Calculated properties

| formula | symmetry | case | observed | functional | remark | result |
|---|---|---|---|---|---|---|
| Cu(SCN)2 | P-1 | - | - | r²SCAN+rVV10 | - | spin-induced phonon frequency shift at the Gamma point 19 cm-1; minimum zone-centre optical phonon frequency over the two magnetic orderings 58 cm-1 |
| CsSr2As | R-3m | - | - | r²SCAN+rVV10 | - | ρ_calc 2.89 g/cm³; energy relative to the most stable decomposition products 126 meV atom⁻¹; cohesive energy 2.67 eV/atom; density of states at the Fermi level 0.50 per eV per atom |
| NaSrBr₃ | R3c | - | - | DFT-r2SCAN | - | formation energy per atom -2.15 eV/atom |
| MgSn₃ | Pm3̄m | - | - | DFT-r2SCAN | - | net spin moment 0.00 Bohr magnetons per atom |
| tin selenide | R3̄m | - | SnSe (Pnma): density 6.18 g/cm³ (theoretical (fully dense) density); SnSe (orthorhombic, Pnma): smallest direct gap 1.2 eV (300 K) | DFT-HSE06 | - | calculated smallest valence-to-conduction band separation at the same k-point 0.83 eV; ρ_calc 5.08 g/cm³ |
| LaAuO₂ | R3̄m | - | - | DFT-r2SCAN | - | net spin moment 0.00 Bohr magnetons per atom |
| ThGe | Cmcm | - | - | DFT-r2SCAN | - | bulk modulus B 84 GPa |
| C11b niobium disilicide(103) surface | I4/mmm | - | NbSi2 (P6222): work function 4.19 eV (298 K) | DFT-r2SCAN | - | WF 4.39 eV |
| MgRu₂O₆ | P4₂/mnm | - | - | Boltzmann equation in the hybrid HSE06 | - | relative weight of the Wigner coherence term in κ_lat at room temperature (BTE with the HSE06 hybrid functional) 2.00 %; mean fractional phonon linewidth ⟨Γ/ω⟩ at room temperature from HSE06 1.2 % |
| CaV₂O₄ | P1̄ | - | CaV2O4 (calcium ferrite type, Pnma): optical gap 0.07 eV (polycrystal, optical conductivity) | r²SCAN+U | - | calculated smallest valence-to-conduction band separation at the same k-point 1.38 eV |
| Co2Be9B | R3m | - | - | DFT-r2SCAN | - | elastic shear modulus 164 GPa; Young's modulus E 373 GPa |
| CdSe2O5 | C2/c | - | volume 14.89 Å³/atom (298 K, diffraction) | r²SCAN+D4 | - | volume per atom 14.8 A^3/atom |
| LaRhC | P4₂/mmc | spin-orbit: if heavy | - | phonons alone in r²SCAN, at 300 K | - | phonon-limited electrical resistivity at room temperature 15.51 uOhm cm; electron λ_mfp (300 K, r2SCAN, any SOC correction applied) 9.6 nm |
| PtIn₂Se₄ | I4/m | - | - | r²SCAN+rVV10 | - | formation energy per atom -0.57 eV/atom |
| Gd₂W₂O₉ | P2₁/c | - | formation enthalpy -3795 kJ/mol (298 K) | DFT-r2SCAN | - | formation energy per atom -2.98 eV/atom |
| Al₅Sb₄P(112̄3) surface | R3m | - | - | r²SCAN+rVV10 | may be polar | surface energy per unit area 0.87 J/m2 |